{"formula": "Na4MgTe2Cl2", "sg": "I4/mmm", "xc": "PBE", "bulk modulus [GPa]": 25}
{"formula": "Mg2Cl3Br", "sg": "P-6m2", "xc": "PET-OMAD-S (machine-learned potential)", "bulk modulus [GPa]": 36}
{"formula": "AgCuAl2", "sg": "Imm2", "xc": "EAM (force field)", "remark": "doubtful: it relaxed to a cell whose proportions differ from the given one's by over 8%", "bulk modulus [GPa]": 111}
{"formula": "Cu", "xc": "PW91", "bulk modulus [GPa]": 152, "experiment": "bulk modulus 137.1 GPa (300 K, ultrasonic pulse-echo)"}
{"formula": "Si3Ge2Sn", "sg": "P3m1", "xc": "PET-OMat-S (machine-learned potential)", "bulk modulus [GPa]": 63}
{"formula": "La2NiPd3Zn3Ge3", "sg": "P3m1", "xc": "PET-OMat-S (machine-learned potential)", "bulk modulus [GPa]": 91}
{"formula": "YSc4N5", "sg": "C2/m", "xc": "PBE", "bulk modulus [GPa]": 186}
{"formula": "HfWO4", "sg": "P21", "xc": "PBEsol", "bulk modulus [GPa]": 257}
{"formula": "hexagonal diamond Si", "sg": "P63/mmc", "xc": "GFN1-xTB (tight binding)", "bulk modulus [GPa]": 83, "experiment": "Si (diamond, Fd-3m): bulk modulus 99 GPa"}
{"formula": "Pb4SnSe5", "sg": "I4/mmm", "xc": "MACE-MPA-0 (machine-learned potential)", "bulk modulus [GPa]": 44}
{"formula": "RuNiAgAl2", "sg": "I4mm", "xc": "PBEsol", "bulk modulus [GPa]": 166}
{"formula": "ScAlO3", "sg": "R-3", "xc": "LDA", "bulk modulus [GPa]": 223, "experiment": "ScAlO3 (orthorhombic perovskite, Pnma): bulk modulus 232 GPa (298 K)"}
{"formula": "Y2AsPO8", "sg": "I-4m2", "xc": "PBEsol", "bulk modulus [GPa]": 141}
{"formula": "In3Al3P3SbAs2", "sg": "Pm", "xc": "r2SCAN", "bulk modulus [GPa]": 67}
{"formula": "Sn3Si2Ge3", "sg": "Cm", "xc": "PET-MAD-S 1.6 (machine-learned potential)", "bulk modulus [GPa]": 54}
{"formula": "TiW4", "sg": "Fmmm", "xc": "PET-MAD-S 1.6 (machine-learned potential)", "bulk modulus [GPa]": 202}
{"formula": "In3Al2P2As3", "sg": "R3m", "xc": "PBEsol", "bulk modulus [GPa]": 66}
{"formula": "Pb3ZrHf2O9", "sg": "Cm", "xc": "PBEsol", "bulk modulus [GPa]": 136}
{"formula": "NaCuO2", "sg": "C2/m", "xc": "PBE", "bulk modulus [GPa]": 63}
{"formula": "SnSiO4", "sg": "Cmmm", "xc": "SevenNet-l3i5 (machine-learned potential)", "bulk modulus [GPa]": 216}
{"formula": "RuCoSi2", "sg": "P21", "xc": "SevenNet-0 (machine-learned potential)", "bulk modulus [GPa]": 193}
{"formula": "SnBiSbTe4", "sg": "R3m", "xc": "LDA", "bulk modulus [GPa]": 43}
{"formula": "Ge2SeS", "sg": "Pm", "xc": "rVV10", "bulk modulus [GPa]": 39}
{"formula": "Sn3GeTe2Se2", "sg": "Cm", "xc": "PET-OMat-S (machine-learned potential)", "bulk modulus [GPa]": 26}